Computed values

Ra2SrCaBr8 (space group C2/m), +1% uniaxial strain along [010] / HSE06 / computed band gap: 5.08 eV
ScAuTe2 (space group R-3m) / HSE06 / computed band gap: 1.11 eV
TlGaS2 (space group I4/mcm) / HSE06 / computed band gap: 0.00 eV [experiment: TlGaS2 (monoclinic layered, C2/c): band gap = 2.46 eV (300 K)]
MgAg2GeSe4 (space group I-4) / M06-SX / computed band gap: 1.79 eV
AsSeCl (space group P3m1), at 2 GPa / DSH / computed band gap: 1.68 eV
ScNiGe (space group P-62m) / HISS / computed band gap: 0.00 eV
orthorhombic perovskite BaTiO3 / HISS / computed band gap: 4.45 eV [experiment: BaTiO3 (P4mm): band gap = 3.1 eV (powder, diffuse reflectance)]
tetragonal BaO2 (space group I4/mmm), -4.5% biaxial strain in the (110) plane / LDA / computed band gap: 1.93 eV
Pd2Cu3In (space group P-62m), on the lattice of Au2Cu3In / HSE06 / computed band gap: 0.00 eV
CsKHgO2 (space group I4mm) / PBEsol / computed band gap: 2.12 eV
Ba2NH (space group P-3m1) / evGW0@PBEsol / computed band gap: 2.49 eV
Cs2CdSnI6 (space group Fm-3m) / HSE06 / computed band gap: 1.15 eV
CdZn2S2Se (space group P3m1) / GW (G₀W₀@HSE06) / computed band gap: 2.72 eV
BiGaO3 (space group Cm) / PBEsol / computed band gap: 2.01 eV
Hg2Ga2S3Se (space group Cm) / HSE12s / computed band gap: 0.00 eV
Hf3Ru2Ni (space group P4/mmm), on the lattice of Hf3Ru2Ir / LDA / computed band gap: 0.00 eV
RbK2AgO2 (space group I4/mmm) / r2SCAN / computed band gap: 1.78 eV
GeS (space group P4/nmm) / HISS / computed band gap: 1.25 eV [experiment: GeS (Pnma): band gap = 1.8 eV (300 K)]
ZnPS3 (space group R-3) / vdW-DF2 / computed band gap: 1.52 eV [experiment: ZnPS3 (C2/m): optical gap = 3.4 eV]
GaSb / TASK / computed band gap: 0.72 eV [experiment: band gap = 0.67 eV]
zinc-blende GaN (space group F-43m), at 12 GPa / r2SCAN / computed band gap: 2.48 eV [experiment: GaN (β, F-43m) at ambient pressure: band gap = 3.23 eV (300 K, direct)]
Cd5ZnSTe5 (space group P3m1) / r2SCAN / computed band gap: 0.77 eV
MnAu5 (space group P-62m), +4.5% shear strain between [0001] and [1-100] / HSE06 / computed band gap: 0.00 eV
NbVN2 (space group Imm2) / HSE06 / computed band gap: 0.00 eV